ordered ZnSnP1.5As0.5 (C2, No. 5), +2% biaxial strain in the (010) plane, other dimensions held / HSE06@PBE / theoretical Eg: 1.12 eV
CsCu2Br3 (Cmcm), +0.5% uniaxial strain along [010] / r2SCAN / cell volume per atom: 29.4 A^3/atom [experiment: unstrained CsCu2Br3 (Cmcm): volume = 29.52 Å³/atom (diffraction)]
defect chalcopyrite HgGa2Se4 / PBE (remark: without LO-TO splitting) / top zone-centre optical mode: 239 cm^-1
TiTaNbCo9 (P4mm, No. 99), +2.4% biaxial strain in the (001) plane / PBEsol / theoretical Eg: 0.00 eV
ordered Ta0.25Nb0.75Sb (C2, No. 5) / MACE-MPA-0 (machine-learned potential) / lowest optical phonon frequency at Γ (imaginary shown as negative): 46.68 cm^-1
Ta2ReMoP4 (P3m1, No. 156) / r2SCAN / N(E) within ~0.2 eV of EF: 0.397 states/eV per atom
Sc2CuSiN4 (P-6m2, No. 187) / SevenNet-l3i5 (machine-learned potential) / GH: 21.35 GPa / Hill Young's modulus EH: 61.10 GPa / C11: 156.7 GPa / C12: 142.4 GPa / C13: 129.8 GPa / C33: 212.3 GPa
NiMo (Pm-3m, No. 221) / vdW-DF-cx (remark: without LO-TO splitting) / top zone-centre optical mode: 69 cm^-1